Within r²SCAN, orthorhombic BaSiO3 (remark: doubtful: it includes the strain energy of another functional's geometry) is found to have a ΔHf of -3.26 eV atom⁻¹. Experimentally, it has a formation enthalpy of -1618 kJ/mol (298 K).
Sc2AlGaO6 (space group R3) was studied in r²SCAN (remark: doubtful: it includes the strain energy of another functional's geometry), where its ΔHf equals -3.21 eV atom⁻¹.
Within PET-OMat-S (machine-learned potential), InGa2Sb3 (space group P3m1) is found to have a ΔHf of -0.11 eV atom⁻¹.
Within GGA-PBE, Ta2Nb4CN2 (space group C2) is found to have a ΔHf of -0.84 eV atom⁻¹.
Within PBE+D3(BJ), BiSbBr6 (space group C2) is found to have a ΔHf of -0.90 eV atom⁻¹.
Within GGA-PBE, KNbO3 (space group Pm-3m) is found to have a ΔHf of -2.52 eV atom⁻¹. Measurements on KNbO3 (orthorhombic perovskite, Amm2) find a formation enthalpy of -1336 kJ/mol (powder, 298 K, oxide melt solution calorimetry with thermochemical cycle).
Within LDA, a sheet of Sn3SiS8 (space group C2/m) (1 layer) (remark: doubtful: it includes the strain energy of another functional's geometry) is found to have a ΔHf of -0.48 eV atom⁻¹.
Within LDA, ScGa3O6 (space group R3) is found to have a ΔHf of -2.64 eV atom⁻¹.